Relaxed structures from a DFT study of interstitial Mo in As2Se3 (P21/c)

They can include metastable forms and reference structures, such as a clean host or a free molecule. Learned potentials proposed many of the starting structures, and made any amorphous part.

A periodic cell (As24MoSe36, charge +4, net moment 2 μB), relaxed in r2SCAN+rVV10 with forces of up to 0.24 eV/Å left:
61
Lattice="0 9.9959 0 0.1042 0 12.0943 12.9675 0 0.0064" pbc="T T T"
Mo 2.219 9.945 0.003
As 8.114 6.8 0.136
As 12.495 6.764 0.113
As 3.739 6.733 0.163
Se 8.792 8.846 1.185
Se 0.244 8.82 1.318
Se 3.997 8.931 1.271
Se 10.591 1.949 1.444
Se 6.208 1.986 1.419
Se 2.065 2.105 1.439
Se 6.498 6.011 1.825
Se 2.317 5.783 1.875
Se 11.013 5.969 1.855
As 10.306 8.052 2.866
As 1.77 7.825 3.029
As 0.31 2.92 3.246
As 4.852 3.022 3.195
As 9.221 2.981 3.16
As 6.598 7.9 3.241
Se 12.902 0.748 4.217
Se 4.258 0.909 4.191
Se 8.615 0.905 4.225
Se 8.8 6.95 4.513
Se 4.838 7.065 4.635
Se 0.286 6.926 4.681
Se 10.917 3.719 4.772
Se 1.915 3.774 4.824
Se 6.424 3.82 4.848
As 2.689 1.74 5.843
As 11.391 1.649 5.914
As 7.095 1.793 5.917
As 1.702 8.249 6.211
As 10.228 8.266 6.238
As 6.036 8.411 6.321
Se 2.492 6.199 7.192
Se 10.817 6.166 7.23
Se 6.531 6.285 7.345
Se 4.079 3.038 7.418
Se 8.515 2.996 7.529
Se 12.78 2.955 7.483
Se 0.107 9.043 7.863
Se 4.426 9.223 7.925
Se 8.779 9.112 7.963
As 12.474 6.915 8.843
As 4.065 7.018 8.817
As 2.548 2.159 9.043
As 8.184 6.994 8.985
As 11.434 1.916 9.196
As 7.123 1.956 9.225
Se 6.384 4.04 10.235
Se 2.084 4.229 10.19
Se 10.998 3.993 10.287
Se 2.318 7.834 10.596
Se 11.185 7.972 10.639
Se 4.143 1.19 10.709
Se 6.803 8.056 10.699
Se 8.679 1.182 10.892
Se 0.145 1.168 10.974
As 9.346 3.216 11.943
As 0.651 3.324 11.931
As 4.914 3.211 11.957

A periodic cell (As24MoSe36), relaxed in r2SCAN+rVV10 with forces of up to 0.14 eV/Å left:
61
Lattice="0 9.9959 0 0.1042 0 12.0943 12.9675 0 0.0064" pbc="T T T"
As 3.906 6.839 0.007
As 12.277 6.243 0.107
As 8.06 6.794 0.121
Se 8.737 8.826 1.202
Se 0.522 9.029 1.234
Se 4.12 8.788 1.343
Se 6.274 2.045 1.449
Se 1.925 2.077 1.434
Se 10.603 2.029 1.474
Se 2.36 5.505 1.629
Se 6.504 5.959 1.827
Se 10.881 5.896 2.028
Mo 0.543 6.775 2.292
As 5.962 8.041 2.889
As 10.256 8.153 2.921
As 2.061 8.663 2.953
As 0.503 3.02 3.167
As 9.175 3.05 3.185
As 4.889 3.057 3.189
Se 4.374 0.938 4.206
Se 8.559 0.936 4.179
Se 12.826 0.895 4.2
Se 4.634 7.031 4.626
Se 8.847 7.115 4.607
Se 12.913 6.803 4.703
Se 2.099 3.768 4.819
Se 10.695 3.838 4.888
Se 6.444 3.865 4.867
As 2.748 1.718 5.871
As 7.075 1.808 5.917
As 11.36 1.761 5.9
As 1.502 8.14 6.059
As 6.024 8.28 6.233
As 10.33 8.22 6.259
Se 2.274 6.144 7.15
Se 6.717 6.229 7.267
Se 10.781 6.166 7.405
Se 4.118 2.945 7.493
Se 12.804 2.915 7.501
Se 8.49 3.003 7.529
Se 0.071 9.026 7.904
Se 4.423 9.077 7.866
Se 8.812 9.153 7.934
As 3.812 6.943 8.821
As 12.503 6.937 8.967
As 8.268 7.038 8.951
As 11.417 1.823 9.19
As 2.736 1.907 9.221
As 7.086 1.974 9.238
Se 2.145 4.034 10.19
Se 10.861 3.972 10.173
Se 6.469 4.087 10.218
Se 2.426 7.893 10.598
Se 6.796 8.043 10.644
Se 11.287 7.961 10.826
Se 12.979 1.087 10.87
Se 4.319 1.167 10.907
Se 8.637 1.192 10.927
As 0.593 3.179 11.882
As 4.955 3.234 11.932
As 9.342 3.247 11.923

A periodic cell (As24MoSe36, net moment 2 μB), relaxed in HSE06 with forces of up to 0.12 eV/Å left:
61
Lattice="0 9.9959 0 0.1042 0 12.0943 12.9675 0 0.0064" pbc="T T T"
As 0.031 5.938 0.137
As 8.073 6.765 0.116
As 3.751 6.865 0.075
Mo 11.251 7.683 0.757
Se 8.87 8.877 1.084
Se 4.381 8.865 1.173
Se 0.175 9.156 1.256
Se 10.46 1.958 1.5
Se 1.996 2.054 1.496
Se 6.186 2.128 1.463
Se 2.004 6.126 1.708
Se 11.451 5.488 1.832
Se 6.563 6 1.823
As 5.953 8.085 2.831
As 1.619 8.236 2.896
As 10.312 8.501 2.972
As 0.506 2.979 3.175
As 9.13 3.025 3.233
As 4.791 3.115 3.184
Se 12.876 0.91 4.245
Se 4.246 1.016 4.2
Se 8.462 0.972 4.272
Se 9.072 7.017 4.429
Se 0.238 7.125 4.536
Se 4.587 7.075 4.529
Se 2.015 3.83 4.844
Se 6.345 3.918 4.835
Se 10.714 3.791 4.874
As 2.7 1.807 5.894
As 11.368 1.754 5.929
As 6.967 1.894 5.926
As 10.3 8.218 6.149
As 1.632 8.244 6.193
As 6.029 8.22 6.153
Se 2.299 6.2 7.218
Se 6.602 6.18 7.221
Se 10.935 6.202 7.239
Se 12.752 2.926 7.544
Se 4.062 3 7.516
Se 8.415 3.036 7.519
Se 4.506 9.063 7.843
Se 8.673 9.067 7.753
Se 0.106 9.061 7.86
As 3.897 6.97 8.839
As 8.21 6.989 8.841
As 12.412 7.029 8.969
As 2.725 1.897 9.216
As 11.39 1.858 9.247
As 7.027 2.046 9.233
Se 2.017 3.945 10.23
Se 10.929 3.968 10.308
Se 6.435 4.131 10.253
Se 10.853 8.142 10.429
Se 2.497 8.007 10.549
Se 6.821 7.954 10.598
Se 12.97 0.919 10.797
Se 4.315 1.216 10.893
Se 8.573 1.256 10.893
As 0.567 2.961 11.914
As 4.893 3.279 11.923
As 9.311 3.252 11.961

A periodic cell (As24MoSe36, charge -2), relaxed in HSE06 with forces of up to 0.10 eV/Å left:
61
Lattice="0 9.9959 0 0.1042 0 12.0943 12.9675 0 0.0064" pbc="T T T"
As 4.063 6.327 0.092
As 8.316 6.761 0.206
Mo 1.734 7.362 0.593
Se 4.514 8.495 1.041
Se 8.898 8.829 1.203
Se 0.175 9.216 1.251
Se 6.175 2.017 1.486
Se 1.888 2.112 1.493
Se 10.534 2.101 1.494
Se 2.661 5.505 1.801
Se 10.943 5.911 1.86
Se 6.91 5.931 1.996
As 6.096 8.025 2.823
As 10.449 8.002 2.865
As 1.573 8.387 2.906
As 4.811 3.027 3.22
As 0.508 3.107 3.215
As 9.139 3.135 3.192
Se 4.238 0.93 4.219
Se 8.569 1.01 4.183
Se 12.806 1.026 4.235
Se 0.256 7.024 4.47
Se 4.685 7.065 4.554
Se 8.89 7.135 4.578
Se 2.074 3.809 4.904
Se 6.366 3.819 4.887
Se 10.661 3.917 4.873
As 2.694 1.735 5.905
As 7.042 1.769 5.893
As 11.306 1.866 5.914
As 1.582 8.241 6.072
As 6.025 8.211 6.234
As 10.353 8.226 6.192
Se 2.332 6.293 7.212
Se 11.023 6.218 7.257
Se 6.591 6.198 7.352
Se 8.395 2.935 7.549
Se 12.719 2.992 7.545
Se 4.054 2.899 7.554
Se 12.99 9.16 7.713
Se 4.461 9.159 7.843
Se 8.84 9.034 7.927
As 8.277 6.935 8.923
As 12.648 7.096 8.88
As 3.659 7.224 9.037
As 11.346 1.906 9.224
As 2.658 1.848 9.256
As 7.029 1.895 9.266
Se 2.09 3.976 10.227
Se 10.749 4.001 10.225
Se 6.408 3.986 10.253
Se 2.054 8.434 10.355
Se 11.331 7.85 10.725
Se 6.938 7.891 10.685
Se 4.211 1.073 10.93
Se 12.865 1.126 10.894
Se 8.591 1.163 10.946
As 4.874 3.143 11.93
As 0.558 3.206 11.933
As 9.241 3.234 11.941
As 12.744 6.294 12.07

A periodic cell (As24MoSe36, charge -2, net moment 2 μB), relaxed in HSE06 with forces of up to 0.15 eV/Å left:
61
Lattice="0 9.9959 0 0.1042 0 12.0943 12.9675 0 0.0064" pbc="T T T"
As 3.899 6.204 0.136
As 8.315 6.761 0.179
Mo 1.707 7.495 0.644
Se 4.465 8.416 0.985
Se 8.951 8.83 1.165
Se 12.899 9.229 1.332
Se 1.961 2.029 1.511
Se 6.179 1.986 1.505
Se 10.517 2.095 1.501
Se 11.107 5.946 1.806
Se 6.888 5.923 1.945
Se 2.585 5.581 1.976
As 6.031 7.996 2.793
As 10.556 8.074 2.806
As 1.506 8.585 2.915
As 4.802 3.022 3.22
As 0.585 3.082 3.205
As 9.107 3.096 3.205
Se 4.249 0.922 4.231
Se 8.555 0.981 4.202
Se 12.822 1.041 4.29
Se 4.636 7.048 4.54
Se 0.344 7.063 4.45
Se 8.987 7.065 4.5
Se 2.119 3.8 4.915
Se 6.358 3.818 4.888
Se 10.629 3.929 4.866
As 2.713 1.727 5.928
As 7.026 1.77 5.904
As 11.315 1.902 5.93
As 10.377 8.188 6.135
As 1.625 8.258 6.099
As 6.011 8.205 6.202
Se 11.02 6.186 7.227
Se 2.349 6.294 7.239
Se 6.588 6.196 7.322
Se 4.07 2.906 7.571
Se 8.38 2.944 7.552
Se 12.731 3.011 7.567
Se 12.984 9.148 7.712
Se 4.489 9.148 7.839
Se 8.856 9.022 7.862
As 12.626 7.067 8.838
As 8.285 6.933 8.88
As 3.653 7.241 9.064
As 11.368 1.904 9.241
As 2.681 1.849 9.275
As 7.011 1.904 9.265
Se 10.718 3.99 10.221
Se 2.131 3.976 10.26
Se 6.392 3.983 10.271
Se 2.072 8.49 10.359
Se 6.944 7.87 10.664
Se 11.308 7.879 10.671
Se 4.239 1.059 10.939
Se 12.883 1.146 10.923
Se 8.573 1.151 10.937
As 9.221 3.217 11.939
As 4.872 3.126 11.96
As 0.639 3.189 11.992
As 12.669 6.307 12

A periodic cell (As24MoSe36, charge -1, net moment 3 μB), relaxed in HSE06:
61
Lattice="0 9.9959 0 0.1042 0 12.0943 12.9675 0 0.0064" pbc="T T T"
As 12.513 6.549 0.027
As 3.943 6.112 0.067
As 8.272 6.732 0.171
Mo 1.887 7.523 0.644
Se 4.447 8.35 0.896
Se 8.886 8.806 1.161
Se 12.959 9.159 1.284
Se 6.21 1.901 1.51
Se 1.869 2.01 1.517
Se 10.521 2.103 1.513
Se 2.67 5.534 1.949
Se 6.857 5.9 1.945
Se 11.081 5.969 1.854
As 5.963 7.962 2.783
As 10.435 8.072 2.85
As 1.531 8.563 2.929
As 4.818 2.954 3.203
As 0.548 3.101 3.232
As 9.085 3.075 3.214
Se 4.247 0.879 4.247
Se 8.558 0.961 4.216
Se 12.787 1.056 4.284
Se 4.604 7.023 4.538
Se 0.357 7.085 4.46
Se 8.964 7.073 4.525
Se 2.134 3.791 4.903
Se 6.344 3.792 4.874
Se 10.596 3.941 4.872
As 2.719 1.727 5.932
As 7.024 1.759 5.912
As 11.29 1.923 5.946
As 1.641 8.282 6.111
As 5.994 8.205 6.181
As 10.383 8.211 6.162
Se 11.056 6.198 7.221
Se 2.33 6.294 7.224
Se 6.597 6.187 7.279
Se 4.088 2.9 7.566
Se 8.371 2.951 7.552
Se 12.726 3.052 7.558
Se 12.996 9.159 7.723
Se 4.493 9.152 7.823
Se 8.852 9.017 7.877
As 12.65 7.077 8.844
As 8.282 6.905 8.852
As 3.669 7.229 9.025
As 2.694 1.869 9.276
As 7.033 1.878 9.266
As 11.351 2.002 9.254
Se 6.408 3.949 10.283
Se 2.199 4.002 10.277
Se 10.708 4.072 10.268
Se 2.099 8.48 10.34
Se 6.934 7.837 10.63
Se 11.276 7.937 10.644
Se 4.237 1.023 10.925
Se 8.623 1.155 10.927
Se 12.886 1.253 10.936
As 4.915 3.055 11.971
As 9.209 3.217 11.963
As 0.66 3.273 11.992

A periodic cell (As24MoSe36, charge +4, net moment 2 μB), relaxed in DD-RSH-CAM:
61
Lattice="0 9.9959 0 0.1042 0 12.0943 12.9675 0 0.0064" pbc="T T T"
As 12.495 6.764 0.108
As 3.732 6.833 0.181
As 8.133 6.786 0.153
Se 8.808 8.822 1.188
Se 0.227 8.8 1.301
Se 3.959 8.973 1.315
Se 6.2 1.976 1.426
Se 10.596 1.954 1.444
Se 2.03 2.126 1.419
Se 11.017 5.967 1.84
Se 6.5 6.061 1.83
Se 2.345 5.798 1.853
As 10.321 8.034 2.855
As 1.764 7.824 2.969
As 0.337 2.912 3.241
As 4.88 3.021 3.195
As 9.237 2.967 3.162
As 6.654 7.91 3.276
Se 12.921 0.762 4.212
Se 4.27 0.935 4.195
Se 8.647 0.908 4.229
Se 8.822 6.932 4.49
Se 4.894 7.068 4.65
Se 0.325 6.956 4.662
Se 10.919 3.703 4.763
Se 1.94 3.774 4.798
Se 6.464 3.786 4.834
As 2.698 1.758 5.831
As 11.407 1.652 5.893
As 7.109 1.766 5.901
As 10.231 8.242 6.221
As 1.714 8.251 6.209
As 6.064 8.373 6.345
Se 2.496 6.222 7.196
Se 10.839 6.157 7.204
Se 4.083 3.016 7.408
Se 6.542 6.262 7.355
Se 8.512 2.944 7.517
Se 12.786 2.93 7.467
Se 0.095 9.004 7.837
Se 4.438 9.202 7.91
Se 8.796 9.041 7.958
As 12.479 6.891 8.823
As 4.043 7.035 8.825
As 8.199 6.943 8.977
As 2.599 2.13 9.057
As 7.161 1.901 9.22
As 11.453 1.902 9.177
Se 6.429 3.957 10.242
Se 2.119 4.177 10.194
Se 11.002 3.959 10.274
Se 2.316 7.835 10.585
Se 11.199 7.932 10.616
Se 4.19 1.188 10.705
Se 6.854 8.004 10.688
Se 8.729 1.162 10.877
Se 0.103 1.192 10.989
As 4.926 3.18 11.948
As 9.366 3.186 11.928
As 0.651 3.332 11.916
Mo 2.292 9.979 12.057

A periodic cell (As24MoSe36, charge +3, net moment 3 μB), relaxed in DD-RSH-CAM:
61
Lattice="0 9.9959 0 0.1042 0 12.0943 12.9675 0 0.0064" pbc="T T T"
As 12.504 6.748 0.143
As 8.109 6.813 0.139
As 3.799 6.792 0.2
Se 8.773 8.845 1.176
Se 4.198 8.908 1.172
Se 0.252 8.777 1.31
Se 2.047 2.104 1.412
Se 6.235 2.054 1.45
Se 10.569 2.003 1.455
Se 6.496 6.045 1.827
Se 10.975 5.991 1.849
Se 2.342 5.825 1.875
As 10.285 8.065 2.853
As 1.82 7.872 2.981
As 0.386 2.903 3.23
As 9.228 3.021 3.186
As 4.872 3.056 3.201
As 6.5 7.956 3.192
Se 12.908 0.766 4.203
Se 8.627 0.949 4.219
Se 4.283 0.952 4.176
Se 8.777 7.025 4.486
Se 0.312 6.942 4.613
Se 4.853 7.065 4.664
Se 1.957 3.746 4.822
Se 10.925 3.721 4.781
Se 6.441 3.821 4.857
As 2.718 1.722 5.836
As 11.41 1.665 5.892
As 7.093 1.791 5.9
As 1.663 8.213 6.186
As 10.257 8.221 6.225
As 6.057 8.368 6.344
Se 10.824 6.133 7.218
Se 2.459 6.207 7.202
Se 6.597 6.267 7.324
Se 4.089 2.982 7.423
Se 12.809 2.893 7.483
Se 8.505 2.958 7.515
Se 13.031 8.972 7.841
Se 4.427 9.184 7.915
Se 8.827 9.052 7.957
As 12.464 6.864 8.836
As 3.991 7.031 8.845
As 8.213 6.958 8.973
As 2.643 2.052 9.087
As 7.152 1.921 9.218
As 11.473 1.872 9.2
Se 6.407 3.978 10.225
Se 2.12 4.119 10.174
Se 11.001 3.952 10.26
Se 2.335 7.791 10.608
Se 11.207 7.914 10.638
Se 4.23 1.164 10.742
Se 6.84 8.017 10.655
Se 8.707 1.188 10.889
Se 13.013 1.167 11.05
As 4.927 3.185 11.947
As 9.354 3.223 11.917
As 0.668 3.306 11.915
Mo 2.307 9.957 12.037

A periodic cell (As24MoSe36, charge +2, net moment 2 μB), relaxed in DD-RSH-CAM:
61
Lattice="0 9.9959 0 0.1042 0 12.0943 12.9675 0 0.0064" pbc="T T T"
Mo 2.164 9.991 0.004
As 3.761 6.653 0.155
As 8.013 6.786 0.173
As 12.453 6.751 0.15
Se 4.354 8.818 0.996
Se 8.667 8.816 1.209
Se 0.243 8.804 1.285
Se 2.081 2.128 1.442
Se 6.227 2.05 1.453
Se 10.583 2.012 1.496
Se 6.352 6.068 1.825
Se 2.329 5.859 1.919
Se 10.958 6.026 1.879
As 5.878 8.14 2.903
As 10.237 8.096 2.875
As 1.785 7.944 2.971
As 0.456 2.925 3.214
As 9.226 3.046 3.217
As 4.886 3.062 3.208
Se 12.924 0.809 4.195
Se 4.288 0.959 4.19
Se 8.616 0.952 4.208
Se 0.332 7.014 4.635
Se 4.585 7.092 4.626
Se 8.882 7.057 4.582
Se 2.005 3.764 4.842
Se 6.458 3.825 4.857
Se 10.849 3.751 4.859
As 2.727 1.739 5.862
As 11.408 1.675 5.884
As 7.1 1.787 5.901
As 1.704 8.246 6.24
As 10.297 8.206 6.208
As 5.989 8.315 6.227
Se 2.423 6.221 7.262
Se 6.555 6.24 7.25
Se 10.939 6.167 7.253
Se 8.513 2.937 7.527
Se 12.814 2.896 7.485
Se 4.099 2.97 7.467
Se 0.144 9.029 7.911
Se 8.783 9.039 7.902
Se 4.47 9.174 7.917
As 8.174 6.947 8.895
As 12.512 6.928 8.902
As 3.973 7.058 8.89
As 2.646 2.04 9.132
As 7.159 1.896 9.233
As 11.521 1.85 9.209
Se 6.434 3.963 10.231
Se 2.104 4.124 10.186
Se 11.046 3.921 10.287
Se 6.812 7.979 10.614
Se 2.351 7.854 10.664
Se 11.171 7.943 10.657
Se 4.189 1.182 10.818
Se 8.728 1.179 10.9
Se 13.045 1.169 11.114
As 9.383 3.208 11.938
As 4.941 3.238 11.961
As 0.674 3.331 11.952

A periodic cell (As24MoSe36, charge +1, net moment 1 μB), relaxed in DD-RSH-CAM:
61
Lattice="0 9.9959 0 0.1042 0 12.0943 12.9675 0 0.0064" pbc="T T T"
As 3.851 6.797 0.019
As 12.235 6.288 0.098
As 8.023 6.795 0.159
Se 8.699 8.822 1.21
Se 0.536 8.996 1.202
Se 1.919 2.102 1.423
Se 4.111 8.774 1.371
Se 6.27 2.068 1.453
Se 10.584 2.069 1.471
Se 2.46 5.574 1.655
Se 6.481 5.985 1.855
Se 10.914 5.966 2.065
Mo 0.544 6.783 2.246
As 5.942 8.049 2.918
As 10.222 8.175 2.93
As 2.055 8.727 2.898
As 0.526 3.041 3.164
As 4.901 3.05 3.195
As 9.179 3.063 3.189
Se 12.825 0.947 4.143
Se 4.381 0.949 4.218
Se 8.575 0.961 4.176
Se 4.643 7.042 4.649
Se 8.854 7.14 4.621
Se 12.976 6.851 4.674
Se 2.102 3.753 4.83
Se 6.448 3.84 4.864
Se 10.71 3.839 4.874
As 2.76 1.717 5.866
As 7.092 1.801 5.905
As 11.359 1.777 5.874
As 1.544 8.139 6.097
As 10.302 8.22 6.285
As 6.021 8.269 6.254
Se 2.268 6.134 7.161
Se 6.677 6.215 7.273
Se 10.767 6.17 7.398
Se 4.118 2.91 7.492
Se 12.791 2.886 7.488
Se 8.486 2.972 7.526
Se 0.097 8.968 7.886
Se 4.418 9.04 7.881
Se 8.767 9.106 7.945
As 3.83 6.915 8.809
As 12.48 6.894 8.946
As 8.203 7.007 8.954
As 11.42 1.835 9.188
As 2.751 1.901 9.227
As 7.099 1.958 9.235
Se 10.855 3.944 10.184
Se 2.162 4.012 10.193
Se 6.49 4.051 10.228
Se 2.45 7.872 10.581
Se 6.759 7.998 10.667
Se 11.315 7.975 10.797
Se 12.983 1.118 10.864
Se 4.329 1.189 10.906
Se 8.645 1.19 10.915
As 0.607 3.191 11.868
As 4.975 3.232 11.93
As 9.321 3.233 11.917

A periodic cell (As24MoSe36), relaxed in DD-RSH-CAM with forces of up to 0.15 eV/Å left:
61
Lattice="0 9.9959 0 0.1042 0 12.0943 12.9675 0 0.0064" pbc="T T T"
As 8.078 6.774 0.074
As 3.763 6.857 0.079
As 12.921 5.98 0.156
Mo 11.34 7.732 0.749
Se 8.884 8.87 1.052
Se 4.394 8.864 1.166
Se 0.026 9.216 1.419
Se 10.445 1.958 1.501
Se 1.977 2.078 1.49
Se 6.178 2.131 1.462
Se 2.043 6.111 1.732
Se 11.369 5.493 1.833
Se 6.585 6.029 1.805
As 5.974 8.105 2.831
As 1.753 8.171 2.885
As 10.28 8.444 2.94
As 0.481 2.984 3.18
As 9.128 3.035 3.231
As 4.785 3.117 3.185
Se 4.233 1.016 4.193
Se 12.895 0.903 4.26
Se 8.457 0.976 4.254
Se 9.049 6.969 4.418
Se 0.316 7.122 4.517
Se 4.612 7.084 4.527
Se 1.997 3.837 4.844
Se 6.343 3.907 4.839
Se 10.725 3.777 4.871
As 11.357 1.737 5.925
As 2.696 1.819 5.891
As 6.966 1.878 5.919
As 10.308 8.173 6.127
As 6.047 8.225 6.154
As 1.649 8.255 6.207
Se 2.317 6.209 7.217
Se 6.603 6.174 7.206
Se 10.94 6.173 7.249
Se 12.735 2.917 7.54
Se 4.059 3.011 7.514
Se 8.412 3.017 7.517
Se 8.714 9.049 7.746
Se 4.525 9.07 7.847
Se 0.086 9.055 7.86
As 3.915 6.974 8.835
As 8.193 6.982 8.835
As 12.416 7.018 8.97
As 2.716 1.924 9.218
As 7.024 2.035 9.237
As 11.388 1.857 9.258
Se 2.003 3.974 10.223
Se 6.44 4.128 10.246
Se 10.92 3.965 10.318
Se 2.513 7.996 10.547
Se 10.865 8.129 10.474
Se 6.795 7.958 10.565
Se 12.974 0.944 10.814
Se 4.301 1.227 10.893
Se 8.561 1.244 10.898
As 0.553 2.993 11.909
As 4.897 3.287 11.917
As 9.295 3.253 11.962

A periodic cell (As24MoSe36, charge -1, net moment 1 μB), relaxed in DD-RSH-CAM with forces of up to 0.13 eV/Å left:
61
Lattice="0 9.9959 0 0.1042 0 12.0943 12.9675 0 0.0064" pbc="T T T"
As 3.974 6.317 0.199
As 8.295 6.754 0.176
Mo 1.659 7.412 0.601
Se 4.505 8.493 1.09
Se 8.924 8.822 1.165
Se 0.189 9.237 1.31
Se 6.178 1.996 1.494
Se 1.88 2.098 1.495
Se 10.518 2.087 1.495
Se 2.498 5.497 1.84
Se 11.065 5.943 1.811
Se 6.902 5.932 1.972
As 6.099 8.015 2.848
As 10.508 8.069 2.812
As 1.698 8.498 2.923
As 4.817 3.024 3.22
As 0.506 3.096 3.228
As 9.105 3.083 3.2
Se 4.243 0.931 4.223
Se 8.546 0.969 4.19
Se 12.807 1.023 4.254
Se 0.389 7.096 4.457
Se 9.034 7.094 4.49
Se 4.683 7.044 4.564
Se 2.075 3.807 4.911
Se 6.369 3.817 4.885
Se 10.629 3.902 4.868
As 2.706 1.742 5.912
As 7.029 1.767 5.897
As 11.293 1.863 5.917
As 1.668 8.262 6.128
As 6.009 8.203 6.247
As 10.393 8.227 6.177
Se 11.038 6.201 7.215
Se 6.611 6.178 7.323
Se 2.334 6.274 7.255
Se 8.389 2.934 7.548
Se 4.064 2.907 7.559
Se 12.702 2.981 7.551
Se 13.019 9.144 7.729
Se 8.846 9.022 7.884
Se 4.474 9.124 7.883
As 12.612 7.071 8.849
As 8.284 6.921 8.894
As 3.651 7.194 9.073
As 11.332 1.889 9.228
As 2.674 1.864 9.262
As 7.017 1.892 9.256
Se 2.098 3.984 10.234
Se 10.708 3.977 10.212
Se 6.409 3.978 10.254
Se 2.062 8.445 10.392
Se 11.267 7.945 10.649
Se 6.929 7.866 10.661
Se 4.22 1.089 10.941
Se 8.575 1.144 10.932
Se 12.872 1.153 10.912
As 4.891 3.144 11.946
As 0.571 3.215 11.942
As 9.214 3.206 11.939
As 12.556 6.339 11.976

A periodic cell (As24MoSe36, charge -3, net moment 1 μB), relaxed in DD-RSH-CAM with forces of up to 0.10 eV/Å left:
61
Lattice="0 9.9959 0 0.1042 0 12.0943 12.9675 0 0.0064" pbc="T T T"
As 8.428 6.73 0.187
Mo 1.57 7.533 0.593
Se 4.333 8.287 0.899
Se 9.053 8.777 1.211
Se 12.81 9.208 1.416
Se 1.999 1.92 1.548
Se 6.262 1.975 1.532
Se 10.543 2.13 1.48
Se 2.363 5.492 1.811
Se 6.894 5.844 1.835
Se 11.129 5.881 1.802
As 6.015 7.918 2.602
As 10.825 8.003 2.698
As 1.54 8.522 2.887
As 4.869 3.021 3.217
As 0.666 3.053 3.23
As 9.138 3.112 3.197
Se 4.326 0.92 4.227
Se 8.611 1.01 4.227
Se 12.866 1.054 4.363
Se 0.388 7.05 4.481
Se 4.803 6.954 4.451
Se 8.434 7.136 4.748
Se 10.71 3.97 4.802
Se 2.204 3.805 4.935
Se 6.393 3.829 4.913
As 2.804 1.719 5.94
As 7.062 1.78 5.929
As 11.342 1.978 5.967
As 6.453 7.953 5.957
As 10.123 8.223 6.109
As 1.621 8.322 6.114
Se 10.906 6.238 7.181
Se 2.355 6.421 7.334
Se 4.179 2.86 7.578
Se 8.418 2.97 7.559
Se 12.752 3.08 7.607
Se 6.21 6.266 7.61
Se 12.872 9.211 7.618
Se 8.723 9.016 7.945
Se 4.258 9.466 7.93
As 12.522 7.139 8.776
As 8.169 6.889 8.914
As 3.548 7.567 9.149
As 2.983 1.471 9.21
As 7.029 1.914 9.261
As 11.377 1.975 9.275
Se 10.601 4.044 10.198
Se 2.388 3.835 10.29
Se 6.429 3.999 10.289
Se 1.805 8.639 10.414
Se 11.208 7.869 10.64
Se 6.976 7.832 10.761
Se 8.577 1.133 10.946
Se 4.56 0.975 10.952
Se 12.863 1.282 10.979
As 9.183 3.211 11.944
As 12.672 6.282 11.891
As 4.892 3.098 11.97
As 0.858 3.284 12.007
As 3.792 6.128 12.06

A periodic cell (As24MoSe36, charge -4), relaxed in DD-RSH-CAM:
61
Lattice="0 9.9959 0 0.1042 0 12.0943 12.9675 0 0.0064" pbc="T T T"
As 3.863 6.503 0.008
As 8.074 6.665 0.079
As 12.327 6.729 0.098
As 4.397 3.236 0.175
As 0.948 3.666 0.156
Se 4.601 8.575 1.041
Se 8.648 8.761 1.102
Se 12.859 8.852 1.082
Se 6.362 2.082 1.164
Se 10.534 2.118 1.519
Se 2.277 0.869 1.692
Se 2.345 5.739 1.713
Se 6.625 5.767 1.809
Se 10.835 5.927 1.847
Mo 2.623 3.148 2.089
As 1.567 8.595 2.733
As 6.021 7.868 2.8
As 10.231 8.053 2.785
As 4.887 2.496 2.979
As 9.016 2.972 3.201
As 0.434 3.446 3.479
Se 8.457 0.872 4.204
Se 12.862 1.238 4.351
Se 2.551 3.815 4.535
Se 4.544 6.926 4.487
Se 8.881 7.066 4.548
Se 0.206 7.532 4.512
Se 4.228 0.426 4.75
Se 6.145 3.694 4.657
Se 10.411 3.868 4.938
As 6.904 1.745 5.886
As 2.815 1.73 6.008
As 11.318 1.926 6.043
As 5.884 8.181 6.126
As 10.171 8.33 6.208
As 1.671 8.386 6.23
Se 6.462 6.077 7.133
Se 2.142 6.218 7.152
Se 10.977 6.278 7.165
Se 8.373 3.028 7.339
Se 4.214 3.03 7.515
Se 12.77 3.163 7.567
Se 8.574 8.961 7.839
Se 4.382 8.934 7.872
Se 0.118 9.165 7.952
As 8.048 6.644 8.838
As 3.799 6.79 8.822
As 12.473 7.037 8.88
As 7.056 2.313 9.245
As 2.756 2.131 9.261
As 11.668 2.142 9.504
Se 2.316 4.297 10.217
Se 6.8 4.454 10.177
Se 10.868 4.219 10.371
Se 2.544 7.826 10.614
Se 6.766 7.806 10.55
Se 11.029 7.968 10.59
Se 8.738 1.325 10.736
Se 4.28 1.274 10.845
Se 0.33 1.551 11.144
As 9.244 3.299 11.937
